Si5C3Ge2 [Cm, #8], P-for-Si substitution (site 5 of 5), 1 in 15 by r²SCAN => substitution energy 0.34 eV
rutile MgF2 [P42/mnm], Sb substituting for Mg, under +1.5% of biaxial strain in the (001) plane, 1 in 8 by PBE => substitution energy 7.22 eV
HfTiC(11-20) [R3m, #160], 6.3 Å film by PBEsol => computed band gap 0.00 eV
Al5GaP2As4 [Cm] by rev-vdW-DF2 (remark: doubtful) => electron effective mass 0.33 m_e
BaSnF4 [P4/nmm] by PBEsol+D3 => electron effective mass 0.61 m_e
ScGa3O6 [R-3, #148] by PBE (remark: doubtful: it includes the strain energy of another functional's geometry) => energy of mixing from Ga2O3 and Sc2O3 in the R-3 structure 19.76 meV/atom
SbInSe2Te [R3m], neutral Se-on-Sb antisite, 35-atom cell by PBE+D3(BJ) => mean outward shift of the defect site's first shell of neighbours 0.031 Å, largest shift of a host atom 0.330 Å
Ta2NbSi6 [C222], (001) surface, 13.2 Å film by SevenNet-0 (machine-learned potential) => surface energy 1.56 J/m2
Nb2W2Mo [I4/mmm, #139], neutral Mo-on-Nb antisite defect, 25-atom cell, from the pure elements by r²SCAN => formation energy 0.12 eV
Cd4Se3S [P-43m, #215] by PBE+D3 => bulk modulus 53 GPa
AlGaS3 [R3c, #161] by PBE => volume 18.1 Å³/atom
MnCo(110) [Pm-3m, #221], 6.0 Å film by PBEsol => mean distance to the nearest neighbour 2.379 Å, distance between the film's outermost nuclei 4.043 Å, shortest distance between two atoms 2.322 Å
SnTiO4 [I4_1md, #109] by SCAN => computed smallest direct gap 2.116 eV
HfPtS2Se2 [Pm, #6], atomically thin sheet, 1 layer by MACE-MPA-0+D3(BJ) (machine-learned potential) => formation energy -0.76 eV/atom
ScTlS2(11-20) [P6_3/mmc, #194], 5.7 Å film by PBE => electron affinity 2.98 eV
ZrCo6Ge6 [P6/mmm, #191] by WC => formation energy -0.41 eV/atom
La4InSnGe4 [P4/m, #83], neutral La monovacancy, 30-atom cell, from the pure elements by r2SCAN+SOC (remark: doubtful: it includes the strain energy of another functional's geometry) => formation energy 3.61 eV
Al3InSb4 [P-43m] by MACE-MPA-0 (machine-learned potential) => volume 31.3 Å³/atom
PbMgSe2(11-20) [R-3m, #166], 8.1 Å film by HSE06@PBE => computed band gap 2.38 eV
Ti2ZrS3Se3 [P3m1], As substituting for Se (site 1 of 3), 16.7% As by rev-vdW-DF2 (remark: doubtful) => lattice constant c 17.63 Å
YHo3N4 [Pm-3m, #221] by PBE => magnetic moment 1.50 μB/atom
TiNbGe4 [F222], (110) surface, 8.7 Å film by PBE => density of states within about 0.2 eV of the Fermi level 0.729 states/eV per atom
thallous chloride(001) [Fm-3m, #225], 16.3 Å film by PBEsol => electron affinity 2.97 eV
Rb3AuGe4 [Pmmn] by PBEsol => lattice constant a 6.816 Å, lattice constant b 12.42 Å, lattice constant c 6.090 Å, density 4.792 g/cm³, mean distance to the nearest neighbour 2.883 Å, mean distance from Rb to its 12 nearest neighbours 3.751 Å [experiment: a = 6.894, b = 12.421, c = 6.107 Å (diffraction, on the paper's own axes)]